r²SCAN gives Ag1 Ir1 Pd2 (R-3m, rhombohedral) a bulk modulus of 195 GPa.

r2SCAN+U predicts that Cr1 Na4 O6 Sb1 (C2, monoclinic) has a bulk modulus of 103 GPa.

r²SCAN gives K5 Li1 Na2 Si8 (Pbca, orthorhombic) a bulk modulus of 20 GPa.

r²SCAN predicts that A15 triniobium aluminide (Pm-3n, cubic) has a bulk modulus of 168 GPa. In experiments on Nb3Al (Pm-3n), the bulk modulus is 177 GPa (powder).

r2SCAN+U gives Be15 Fe1 O16 (Cm, monoclinic) a bulk modulus of 214 GPa.

r2SCAN+rVV10 gives Hf2 Si3 (Pmmn, orthorhombic) a bulk modulus of 146 GPa.

r²SCAN gives Bi2 O5 Te1 (Cm, monoclinic) a bulk modulus of 57 GPa.

GGA-PBEsol gives Ta3CN (R3m) a bulk modulus of 302 GPa.

r²SCAN predicts that CaFe2O4-type strontium scandate has a bulk modulus of 155 GPa.

GGA-PBEsol gives BaPd2Ge2 (I4/mmm) a bulk modulus of 58 GPa.

r²SCAN predicts that Pu2C3-type dithorium tricarbide has a bulk modulus of 151 GPa.

r²SCAN gives V2GaN MAX phase a bulk modulus of 159 GPa.

r2SCAN+rVV10 gives Al1 As3 Cd1 Si1 (Cm, monoclinic) a bulk modulus of 72 GPa.

r²SCAN predicts that S3 Sc4 Se1 (Cmmm, orthorhombic) has a bulk modulus of 100 GPa.

r2SCAN+U gives tricalcium tungstate (R3, rhombohedral) a bulk modulus of 119 GPa.

r²SCAN predicts that Hf7 Lu1 Os8 (Pm-3m, cubic) has a bulk modulus of 226 GPa.

r²SCAN gives Ca4MgS5 (Immm) a bulk modulus of 64 GPa.

r2SCAN+rVV10 predicts that Hg2 Si1 Te4 (I-42m, tetragonal) has a bulk modulus of 29 GPa.

r2SCAN+U predicts that Bi1 O12 Sm1 V2 W2 (P21, monoclinic) has a bulk modulus of 157 GPa.

r2SCAN+rVV10 gives Os1 Sb4 Ta4 (I4/m, tetragonal) a bulk modulus of 89 GPa.

r²SCAN gives Ca1 O11 V4 (C2/m, monoclinic) a bulk modulus of 67 GPa.

r²SCAN gives Ga1 Li1 Ni1 Sc1 (F-43m, cubic) a bulk modulus of 98 GPa.

r2SCAN+rVV10 gives w-aluminium nitride a bulk modulus of 212 GPa. As measured, it has a bulk modulus of 200 GPa (polycrystal, ultrasonic).

r²SCAN gives Mn2 Na1 Te3 (C2/m, monoclinic) a bulk modulus of 18 GPa.